Simulation summary

ZrTi2SiO8 (space group Cmmm, orthorhombic), (010) slab, 9.7 Å slab | HISS | computed smallest direct gap: 3.518 eV
WIr2Co (space group Amm2, orthorhombic), point defect W_Ir× (site 3 of 3), cell size N_atoms = 32 | PBEsol | mean outward shift of the defect site's first shell of neighbours: 0.005 Å | largest shift of a host atom: 0.024 Å
Mg2Pd4Sn3 (space group C2/m, monoclinic), (001) slab, 9.1 Å slab | r²SCAN+SOC | work function: 4.8 eV
V2Fe3Si (space group P6_3/mmc, hexagonal), point defect Nb_V, 1-in-12 replacement | r2SCAN | density of states within about 0.4 eV of the Fermi level: 0.730 states/eV per atom
Mg6S5Se (space group C222, orthorhombic) | HSE06 (remark: doubtful) | hole mass (harmonic mean over directions): 0.685 m_e
Ti6FeIn2 (space group P-62m, hexagonal), point defect W_Ti (13-fold site), 1-in-18 replacement | PBEsol | substitution energy: 1.1 eV
Sc4ZrRh5 (space group P4/mmm, tetragonal) | r2SCAN | volume: 17 Å³ per atom
Y3Ag2In (space group P4/mmm, tetragonal) | SevenNet-l3i5 (machine-learned potential) (remark: without LO-TO splitting) | highest zone-center phonon: 132 cm⁻¹
Mo4S5Se2Te (space group P3m1, trigonal) | r²SCAN+D3(BJ) | lattice constant a: 3.244 Å | lattice constant c: 25.43 Å
Ca3Au2Ga7 (space group C2/m, monoclinic) | HSE06 | density of states within about 0.4 eV of the Fermi level: 0.295 states/eV per atom
NaSnF2Cl (space group P2_1/m, monoclinic), (110) slab, 10.0 Å slab | HSE06 | ionization energy: 6.6 eV
delafossite AgInO2 (space group R-3m), Mn substituting for In, 1 in 7 | r²SCAN+rVV10 | substitution energy: -0.4 eV
Rb2TiF5 (space group Immm, orthorhombic), (010) slab, 12.6 Å slab | LDA | magnetic moment: 0.1 μB per atom
Ba3Hf2VO9 (space group P-3m1, trigonal), point defect Hf_i×, cell size N_atoms = 30 | SOGGA (remark: doubtful) | density of states within about 0.4 eV of the Fermi level: 0.209 states/eV per atom
Hf2TiN (space group Immm), (010) surface, 8.1 Å film | vdW-DF2 (remark: doubtful: it includes the strain energy of another functional's geometry) | surface energy: 1.7 J/m²
AGS (space group Pmn2_1, orthorhombic), (010) slab, 15.8 Å slab | HSE06 | ionization energy: 5.7 eV
MgPd5Zn2 (space group I4/mmm, tetragonal) | r2SCAN | formation energy: -0.6 eV per atom
Cs3K2NaP3H3 (space group R3, rhombohedral) | PBEsol | electron effective mass: 0.32 electron masses
Mg4YAg (space group Pmma, orthorhombic) | LDA (remark: doubtful: it includes the strain energy of another functional's geometry) | formation energy: -0.1 eV per atom
A15 Ti3Ir (space group Pm-3n) | HSE06 | density of states within about 0.4 eV of the Fermi level: 0.880 states/eV per atom
Ba2Sn3S8 (space group C2/m, monoclinic), point defect Vac_S× (site 1 of 3), relative to the pure elements, supercell of 26 atoms | HSE06 | formation energy: 1.8 eV
YTaN2O (space group Pmc2_1, orthorhombic), (010) slab, 18.4 Å slab | HISS+SOC | computed band gap: 3.8 eV; vs lab value: bulk YTaN2O (alloy, Pnma): band gap 2.1 eV (diffuse reflectance)
CaY8 (space group I4/mmm, tetragonal), (110) slab, 7.5 Å slab | r2SCAN | work function: 2.8 eV
Zr3Ni4Sb2As2 (space group Fmm2, orthorhombic), point defect Li_i×, relative to the pure elements, supercell of 33 atoms | r²SCAN+rVV10 | formation energy: -1.2 eV